Q: What does LDA give for tetragonal NaAlGe [P4/nmm, #129]?
A: The longitudinal speed of sound is 4.70 km/s, the transverse speed of sound is 2.65 km/s and the Debye temperature is 321 K.

Q: What does vdW-DF2 give for cubic GaMo₄S₈?
A: The spin moment of Mo is 0.18 μB.

Q: What does r2SCAN give for orthorhombic zirconium triiodide (ZrI₃) [Pmmn, #59]?
A: The lattice constant a is 6.695 Å and the lattice constant b is 13.137 Å.
Measurements on it find a = 6.679, b = 12.594, c = 7.292 Å (293 K, diffraction, on the paper's own axes).

Q: What does PBE+D3 give for cubic Bi₁₂TiO₂₀ [I23, #197]?
A: The volume is 16.1 Å³/atom.
As measured, it has a volume of 16.09 Å³/atom (293 K, diffraction).

Task: estimate the optB86b-vdW result for orthorhombic PbFeO(BO₃) [Pnma, #62].
Answer: isotropic shear modulus 39.4 GPa, isotropic Young's modulus 101 GPa, isotropic Poisson's ratio 0.282, elastic constant C11 78.9 GPa, elastic constant C12 39.9 GPa and elastic constant C13 68.4 GPa

Q: What does rev-vdW-DF2 give for zabuyelite (lithium carbonate) [C2/c, #15]?
A: The lattice constant a is 8.378 Å, the lattice constant b is 5.001 Å, the lattice constant c is 6.164 Å and the cell angle β is 114.56 degrees.
Measurements on it find a = 8.361, b = 4.977, c = 6.196 Å (298 K, neutron powder diffraction, on the paper's own axes).

Q: What does rVV10 give for La10OSe14 [I41/acd]?
A: The computed band gap is 1.52 eV.

Task: estimate the r²SCAN+D3 result for trigonal palladium thiophosphate (Pd₃P₂S₈) [P3̄m1, #164].
Answer: lattice constant a 6.879 Å and lattice constant c 7.227 Å
Experiment gives it a = 6.836, c = 7.239 Å (diffraction).

Q: What does HSE06+D3 give for orthorhombic Fe₇C₃ [Pnma, #62]?
A: The formation energy is 0.26 eV/atom.

Q: What does LDA give for cubic zirconium tungstate [P2₁3, #198]?
A: The bulk modulus is 105 GPa.
Experimentally, it has a bulk modulus of 75.5 GPa (alpha, cubic, single crystal, 300 K, pulse-echo ultrasound).

Q: What does PET-OMAD, Reuss's bound at 300 K, on a structure that the potential relaxed and DFT didn't give for alpha-beryllium hydride [Ibam, #72]?
A: The bulk modulus is 21 GPa.

Q: What does B3LYP give for spinel iron chromium sulfide [Fd3̄m, #227]?
A: The computed least direct gap is 2.43 eV.